DD-r2SCANH gives tetragonal scheelite bismuth vanadate (+2% biaxial strain parallel to (001), zero out-of-plane strain) a computed energy gap of 3.65 eV.

DD-RSH-CAM gives La2CF2 (No. 164) a computed energy gap of 1.79 eV.

PBE0 gives monoclinic Cu2SiS3 (No. 9) (uniaxial strain ∥ [001]: +3.6%) a computed energy gap of 2.91 eV. Measurements on unstrained Cu2SiS3 (Cc) find a band gap of 2.56 eV (powder).

HSE06 gives CsAgCdSe2 (No. 67) a computed energy gap of 2.56 eV.

WC predicts that GaBNP (No. 156) (ε_biax = -3.6% in the (0001) plane) has a computed energy gap of 0.42 eV.

HSEsol gives SrSeS (No. 63) (using the BaSeS cell parameters) a computed energy gap of 1.84 eV.

HSEsol gives MgHgO2 (R-3m) (at 16 GPa) a computed energy gap of 2.65 eV.

LDA+SOC gives LaCu2P2 (No. 164) a computed energy gap of 0.00 eV.

TPSS predicts that CaLaPdCu (No. 38) has a computed energy gap of 0.00 eV.

HSE06 predicts that Mg4TeSe3 (Pm-3m) (+1% biaxial strain in the (111) plane) has a computed energy gap of 1.89 eV.

r2SCAN+SOC predicts that Ti4InSiN2 (No. 187) has a computed energy gap of 0.00 eV.

HSE06 gives BaLa2Se3 (No. 164) (+1.2% shear deformation between [11-20] and [0001]) a computed energy gap of 0.00 eV.